First-principles data

Ti$_{2}$PbSrO$_{6}$ in P4/mmm by DFT-LDA -> calculated smallest direct gap 1.991 eV
antifluorite K$_{2}$Se, (001) biaxial strain, ε = +1.5% by HSE06@PBE -> calculated smallest direct gap 3.071 eV
cubic SnBaO$_{3}$ in Pm-3m, R3m symmetry prior to optimization by HSE06@PBE -> calculated smallest direct gap 2.946 eV; vs measured: smallest direct gap 3.57 eV (cubic perovskite, single crystal, 300 K, STEM-EELS)
ordered Mg$_{0.25}$Zn$_{0.75}$S$_{0.75}$Te$_{0.25}$ in P3m1, -1.5% strain applied along the [11-20] axis by HSE06 hybrid DFT -> calculated smallest direct gap 1.249 eV
ordered Mg$_{0.5}$Cd$_{0.5}$Si$_{0.5}$Ge$_{0.5}$O$_{3}$ in R3 by HSE06@PBE -> calculated smallest direct gap 4.495 eV
pre-perovskite TiPbO$_{3}$ by PBE0 -> calculated smallest direct gap 4.413 eV
Zr$_{2}$Pb$_{4}$Sb$_{2}$O$_{13}$ in Imm2 by GLLB-SC -> calculated smallest direct gap 4.023 eV
ZrGeSi2O8 in C2/m, +2.4% biaxial strain in the (001) plane by HSE06@PBE -> calculated smallest direct gap 4.914 eV
cubic TiSrO$_{3}$ in Pm-3m, biaxially strained by +2.4% in the (001) plane, cell otherwise fixed by DFT (PBE) -> calculated smallest direct gap 2.071 eV; vs measured: unstrained TiSrO3 (cubic perovskite, Pm-3m): smallest direct gap 3.75 eV
Zr$_{2}$AlKO$_{6}$ in Amm2, starting from the Amm2 structure by HSE06@PBE -> calculated smallest direct gap 5.130 eV
MgCdZnO3 in P3m1, +3% uniaxial strain along [0001] by HSE06@PBE -> calculated smallest direct gap 1.861 eV
Ca$_{2}$BaPAs in P4mm, (100) biaxial strain, ε = +0.8% by HSE06@PBE -> calculated smallest direct gap 2.448 eV
LiF, P = 6 GPa by PBE+D4 -> calculated smallest direct gap 9.531 eV; vs measured: LiF (Fm-3m) at ambient pressure: band gap 14.2 eV (single crystal, direct)
fluorite CdF$_{2}$ in Fm-3m, biaxially strained by +2% in the (111) plane, cell otherwise fixed by PW91 -> calculated smallest direct gap 3.273 eV; vs measured: unstrained CdF2 (Fm-3m): smallest direct gap 8.4 eV
TiSiO$_{4}$ in Fmmm by DFT (PBE) -> calculated smallest direct gap 3.409 eV
PbCdSeTe in R3m by RPBE -> calculated smallest direct gap 0.904 eV
ordered Rb$_{0.5}$Li$_{0.5}$TaO$_{3}$ in Amm2, (001) biaxial strain, ε = -2% by revPBE -> calculated smallest direct gap 3.180 eV
Y3InN4 in R-3m, -1.2% biaxial strain in the (0001) plane by DFT (PBE) -> calculated smallest direct gap 1.395 eV
SnPb$_{4}$S$_{3}$Te$_{2}$ in I4mm, (001) biaxial strain, ε = +1.5% by DFT-LDA (remark: doubtful: the gap is so narrow that the bands may be crossed or inverted) -> calculated smallest direct gap 0.133 eV
BeBrCl in Ima2 by HSE06@PBE -> calculated smallest direct gap 7.049 eV
Sn$_{2}$Sc$_{2}$O$_{7}$ in Fd-3m by HSE06 hybrid DFT -> calculated smallest direct gap 4.440 eV
ordered Sn$_{1.5}$Ge$_{0.5}$SiN$_{4}$ in Pm, (001) biaxial strain, ε = +2% by DFT (PBEsol) -> calculated smallest direct gap 1.203 eV
BiTlSeTe in R3m, (0001) biaxial strain, ε = -2% by PBE0@PBE (remark: doubtful: the step to a band edge, which was taken from another method's bands, may not hold here) -> calculated smallest direct gap 0.967 eV
Bi$_{2}$S$_{3}$ in R-3m by HSEsol -> calculated smallest direct gap 1.014 eV; vs measured: Bi2S3 (Pnma): smallest direct gap 1.7 eV (electrodeposited film)